tetragonal CoPdCu₂N (space group P4/mmm) by r2SCAN+SOC -> theoretical band gap 0.0 eV
monoclinic Y₂InCu₃O₆ (space group C2/m), 12 GPa by hybrid DFT (HSE06) -> theoretical band gap 3.5 eV
tetragonal Ta₅Nb (space group P4/mmm) by HSE12+SOC -> theoretical band gap 0.0 eV
Ti3WN2 (space group Imma) by hybrid DFT (HSE06) -> theoretical band gap 0.0 eV
MgSnO3 (space group Cmcm) by TPSSh -> theoretical band gap 3.0 eV; vs expt.: MgSnO3 (phase not stated): optical gap = 3.38 eV (film, direct allowed, spray-deposited from 1:1 Mg:Sn solution, annealed at 500 C, Tauc plot)
SiO2 (space group P6322), +0.8% uniaxial strain along [0001] by DFT (r2SCAN) -> theoretical band gap 6.2 eV; vs expt.: unstrained SiO2 (amorphous, fused silica): band gap = 9.0 eV (298 K)
orthorhombic Ta₅Co (space group Cmmm) by hybrid DFT (HSE06) -> theoretical band gap 0.0 eV
monoclinic Sc₂SiGeO₇ (space group Cm), -0.75% (001) biaxial strain by hybrid DFT (HSE06) -> theoretical band gap 6.5 eV
tetragonal MgCdGe₂As₄ (space group I-4) by PBE0 -> theoretical band gap 1.7 eV
orthorhombic TaAu (space group Cmme), 5 GPa by hybrid DFT (HSE06) -> theoretical band gap 0.0 eV
monoclinic Cu₂AlGaSe₂Te₂ (space group C2) by r2SCAN+D4 -> theoretical band gap 0.9 eV
Li2AlH5 (space group P4/mmm) by evGW0@PBEsol -> theoretical band gap 3.5 eV
hexagonal FrScTe₂ (space group P6₃/mmc) by MS1 -> theoretical band gap 1.3 eV
orthorhombic Li₂SiSe₃ (space group Imm2), lattice parameters set to Li₂GeSe₃ values by DFT (PBEsol) -> theoretical band gap 0.8 eV
hexagonal BiSeBr (space group P6₃mc) by r2SCAN50 -> theoretical band gap 3.8 eV; vs expt.: BiSeBr (Pnma): optical gap = 1.54 eV (light polarised E perpendicular to c)
TaNb2Mo3 (space group P4/mmm) by AM05 -> theoretical band gap 0.0 eV
ScTl2InCl6 (space group R3), +3% uniaxial strain along [1-100] by LC-ωPBE -> theoretical band gap 8.5 eV
rhombohedral NiRhAl₂ (space group R3m) by DFT (r2SCAN) -> theoretical band gap 0.0 eV
Mo4C3 (space group I4/mmm) by hybrid DFT (HSE06) -> theoretical band gap 0.0 eV
BeO (space group F-43m) by GW (G0W0 from HSE06) -> theoretical band gap 10.0 eV; vs expt.: BeO (wurtzite, P63mc): band gap = 10.6 eV
hexagonal Zr₂AgAuZn₂ (space group P-6m2), 2.5 GPa by HISS -> theoretical band gap 0.0 eV
triclinic MoN₂F₄ (space group P-1), [100] axis strained uniaxially by -0.8% by hybrid DFT (HSE06) -> theoretical band gap 2.2 eV
Cs2Pt (space group Fm-3m) by hybrid DFT (HSE06) -> theoretical band gap 2.1 eV
orthorhombic LiTlCl₂ (space group Cmcm), +3% (010) biaxial strain by hybrid DFT (HSE06) -> theoretical band gap 4.4 eV